With r2SCAN+U, we obtain for BaNd2CuO5 [P4/mbm] an atomic volume of 15 A^3/atom. In experiments on it, the volume is 14.52 Å³/atom (diffraction).
With HSEsol, we obtain for Heusler Co2MnSi [Fm-3m] an atomic volume of 11 A^3/atom. Measurements on it find a volume of 11.09 Å³/atom (diffraction).
With vdW-DF2, we obtain for zinc-blende AlP an atomic volume of 22 A^3/atom.
Calculations on AlB2-type NbB2 [P6/mmm, hexagonal] with HSE06+D3 yield an atomic volume of 9 A^3/atom.
Calculations on SnMn3 [P63/mmc, hexagonal] with r²SCAN yield an atomic volume of 17 A^3/atom. As measured, it has a volume of 15.77 Å³/atom (diffraction).
Calculations on CuBaTeF [P4/nmm, tetragonal] with r²SCAN yield an atomic volume of 23 A^3/atom.
With rev-vdW-DF2, we obtain for L12 ScAl3 [Pm-3m] an atomic volume of 17 A^3/atom.
With rVV10, we obtain for Na3As-type Na3Sb an atomic volume of 29 A^3/atom. When it is measured, the volume is 29.48 Å³/atom (diffraction).